- tetragonal PrMg6Si2 in P4/mmm, tetragonal, (112) surface plane: RPBE (remark: on (112), N next to Mg and Pr, H to Pr and Si) barrier to splitting gaseous NH3 in RPBE 0.60 eV, barrier to splitting adsorbed NH3 in RPBE 1.22 eV, transition-state energy for splitting NH3 in RPBE 0.6 eV
- monoclinic Ag2CdSnSe2S2 in C2, monoclinic: HSE06 hybrid DFT calculated least direct gap 1.02 eV, calculated band gap with spin-orbit coupling 0.99 eV
- orthorhombic Pt5ZnGa2 in Cmmm, orthorhombic: r2SCAN meta-GGA net moment 0.00 μB per atom
- tetragonal Zn2GeSe4 in I-4, tetragonal: HSE06 hybrid DFT calculated band gap 2.04 eV
- monoclinic Nb2O2(Se2O5)(SeO3)2 in Pc, monoclinic: DD-r²SCANH with spin-orbit coupling calculated band gap 4.50 eV
- Na2ICl in R-3m: r2SCAN meta-GGA energy of formation -1.75 eV per atom
- hexagonal tricopper silicide in P6_3/mmc, hexagonal, (0001) surface plane: r2SCAN meta-GGA (remark: on (0001), next to Cu) barrier to splitting gaseous H2 in r2SCAN 0.765 eV, energy of H2's fragments side by side in r2SCAN -0.36 eV, transition-state energy for splitting H2 in r2SCAN 0.77 eV
- K2TiSi3O9 in R3: r2SCAN meta-GGA volume 14.4 Å³ per atom [observed: volume = 14.32 Å³/atom (diffraction)]